First-principles data

Compound	Space group	System	Functional	Remark	Bulk modulus B [GPa]	lab value
zinc gallium oxide (Zn₂Ga₂O₅)	P6₃/mmc, hexagonal	-	SevenNet-l3i5 (machine-learned potential)	-	161	-
alpha-SnSe	Pnma	-	LDA	-	46	bulk modulus 31 GPa (isothermal)
calcium bismuth lead nitride (Ca₆BiPbN₂)	Fm3̄m, cubic	-	PET-OMat-S (machine-learned potential)	-	53	-
barium (Ba)	I4/mmm, tetragonal	-	PBEsol+D3(BJ)	-	10	Ba (bcc, Im-3m): bulk modulus 10.3 GPa (298 K, annealed)
tantalum aluminum boride (TaAlB₄)	Pmmm, orthorhombic	-	PBEsol	-	249	-
nickel diarsenide (NiAs₂)	Pa3̄, cubic	fixed PtAs₂ cell	PBE	-	56	-
manganese selenate (MnSeO₄)	Cmcm, orthorhombic	-	MACE-MPA-0 (machine-learned potential)	not the ground state	59	-
α-quartz SiO2	P3221	-	non-SCC DFTB (tight binding)	-	25	bulk modulus 38 GPa (quartz, 300 K)
Na2NiCoAs2	P-4m2	-	PET-OMat-S (machine-learned potential)	-	43	-
Na3Cl2Br	P-6m2	-	PW91	-	24	-
Co	Fm-3m	-	RPBE	-	188	bulk modulus 182 GPa (300 K)
TiSSe	P3m1, trigonal	fixed HfSSe cell	optB88-vdW	-	17	-
RbP₂BiSe₆	P2₁, monoclinic	-	PET-OMat-S (machine-learned potential)	-	13	-
half-Heusler ScNiSb	-	-	LDA	-	132	-
ordered InSe₀.₅S₀.₅	R3m, rhombohedral	-	PET-OMat-S+D3(BJ) (machine-learned potential)	-	31	-
NiCuAl₂ intermetallic	R3m, rhombohedral	-	PET-OMat-S (machine-learned potential)	-	119	-
CdBeSSe	P3m1, trigonal	-	PET-OMAD-S (machine-learned potential)	-	63	-
Li2HfMoO6	R3	-	PET-OMat-S (machine-learned potential)	-	113	-
alpha-tungsten trioxide	P4/nmm, tetragonal	-	rev-vdW-DF2	-	174	WO3 (P21/c): bulk modulus 27 GPa
ordered Ga₀.₅Al₀.₅Sb	R3m, rhombohedral	-	PET-OMat-S (machine-learned potential)	-	48	-
SnSb₂O₆	R3, rhombohedral	-	PBE+D3(BJ)	-	47	-
Mg2SnSiO6	R3	-	r2SCAN	-	176	-
NiZnSn₂ intermetallic	P3̄m1, trigonal	-	PBEsol	-	88	-
KBaI2Br	P4/mmm	-	AM05	-	14	-
RuNiGeSi	P4mm	-	MACE-MPA-0 (machine-learned potential)	-	184	-
trinickel silicide (Ni₃Si)	Pm3̄m, cubic	-	PW91	-	234	-
Ge₆SSe₃Te₂	Pm, monoclinic	-	PET-OMAD-S (machine-learned potential)	-	42	-
titanium orthosilicate (TiSiO₄)	F4̄3m, cubic	-	rigid-ion Morse (force field)	-	109	-
indium scandium aluminum nitride (InSc₃Al₂N₆)	Cm, monoclinic	-	PET-MAD-S 1.6 (machine-learned potential)	-	170	-
ordered In₀.₈Al₀.₂As	R3m, rhombohedral	-	PET-MAD-S 1.6+D3(BJ) (machine-learned potential)	-	61	-
SiGe	Pmma	-	GFN1-xTB (tight binding)	-	77	-
lead mercury telluride (PbHgTe₂)	R3̄m, rhombohedral	-	LDA	-	63	-